formula, symmetry, system, expt., theory, remark, result
ScHf2N3, Immm, -, -, GGA-PBEsol, doubtful: two programs disagree under PBEsol, formation energy -2.01 eV per atom
Ba2In2O5, P21/c, -, -, GGA-PBEsol, -, lowest optical phonon at the zone centre (negative if imaginary) -104.8 cm⁻¹; mean electronic relative permittivity 3.550; long-wavelength refractive index (mean over directions) 1.884
cubic CaHfF6, -, -, -, SCAN+rVV10, -, formation energy -4.18 eV per atom
HfRuC, #189, -, -, LAK, -, theoretical band gap 0.00 eV
Cs2AgF5, P4/mmm, -, -, r²SCAN, -, theoretical band gap 0.00 eV
In3Al2GaSb6, #157, -, -, GGA-PBEsol, -, formation energy -0.07 eV per atom
Ti2ZnGe3, #38, -, -, r²SCAN, -, lattice constant a 3.668 Å; lattice constant b 3.671 Å; lattice constant c 13.97 Å; density 6.691 g/cm³; mean distance to the nearest neighbour 2.613 Å; shortest distance from Ti to its first shell of neighbours 2.619 Å
TaW2Ti2, I4/mmm, on the lattice of TaW2Mo2, -, GGA-PBEsol, -, phonon-limited resistivity at 300 K 34.5 μΩ cm
ZrPd6Sb, #123, -, -, r²SCAN, -, formation energy -0.60 eV per atom
germanium oxide, #9, -, "GeO2 (amorphous): formation enthalpy -128.4 kcal/mol, or -1.856 eV/atom (298 K)", HSE, doubtful: it includes the strain energy of another functional's geometry, formation energy -1.73 eV per atom
ZrSeTe, #12, -, -, r²SCAN+rVV10, -, formation energy -1.32 eV per atom
MgAgAsO4, Cmcm, -, -, MACE-MPA-0+D3(BJ) (machine-learned potential), -, formation energy -1.64 eV per atom
TaNb3B3C, #8, -, -, GGA-PBEsol, -, volume 10.9 Å³ per atom
MgCdO2, R3m, at 8 GPa, -, GW (G₀W₀@r²SCAN), -, theoretical smallest direct gap 2.339 eV
strontium metavanadate, #12, under an applied pressure of 2 GPa, -, GGA-PBEsol, -, static dielectric constant 24.7
NiAs-type niobium(II) sulfide, #194, -, -, AM05, without LO-TO splitting, highest zone-center phonon 402 cm⁻¹
Nb2CrMn3, #123, -, -, MACE-MPA-0 (machine-learned potential), -, volume 13.6 Å³ per atom
TiMoVCrC2, #99, -, -, vdW-DF3-opt1, -, theoretical band gap 0.00 eV
ordered CdS0.2Te0.8, #160, uniaxial strain ε = +0.8% along [1-100], -, r²SCAN, -, lowest optical phonon at the zone centre (negative if imaginary) 21.19 cm⁻¹
Zn3CdSSe2Te, #1, -, -, HSE, -, theoretical smallest direct gap 2.003 eV
Ti2WNi, #71, -, -, optPBE-vdW, -, theoretical band gap 0.00 eV
RbAgTe, #129, -, -, HSE, without LO-TO splitting, highest zone-center phonon 105 cm⁻¹
ReMn2Ga, Fm-3m, -, -, GGA-PBEsol, -, theoretical band gap 0.00 eV
Hf2ZrTi3N6, C2/m, -, -, PET-OMat-S (machine-learned potential), -, volume 10.8 Å³ per atom
magnesium tungsten oxide, #63, -, "MgWO4 (wolframite, P2/c): bulk modulus 160 GPa (powder, high-pressure x-ray diffraction)", GGA-PBEsol, -, bulk modulus 62 GPa
AgGa2Ge, #123, -, -, GGA-PBEsol, -, "resistivity times mean free path, ρλ (in the basal plane) 7.855 10⁻¹⁶ Ω m²; resistivity times mean free path, ρλ (along c) 7.206 10⁻¹⁶ Ω m²; Poisson's ratio (Hill average) 0.444; longitudinal speed of sound in a polycrystal 3.437 km/s; transverse speed of sound in a polycrystal 1.087 km/s; elastic Debye temperature 141.6 K"
Sc3RuAg2, #123, at the lattice parameters of Sc3RuPt2, -, r²SCAN, -, "density of states within about 0.2 eV of the Fermi level 0.549 states/eV per atom; Drude plasma energy (mean over directions) 5.414 eV; Drude plasma energy (in the basal plane) 5.087 eV; Drude plasma energy (along c) 6.014 eV; resistivity times mean free path, ρλ (mean over directions) 9.830 10⁻¹⁶ Ω m²; resistivity times mean free path, ρλ (in the basal plane) 10.66 10⁻¹⁶ Ω m²"
LaPtGe2Sn, #107, -, -, GGA-PBEsol, -, lowest optical phonon at the zone centre (negative if imaginary) 57.89 cm⁻¹
CaMg3Ta2N6, #1, at the lattice parameters of CaMg3As2N6, -, HISS+SOC, -, theoretical band gap 4.66 eV
RuSn, Pm-3m, -, -, r²SCAN-L, -, volume 16.8 Å³ per atom
Sc2Ir, #139, -, -, HSE, -, formation energy -0.83 eV per atom
ZrTa2C, #65, -, -, PET-OMat-S (machine-learned potential), -, formation energy -0.46 eV per atom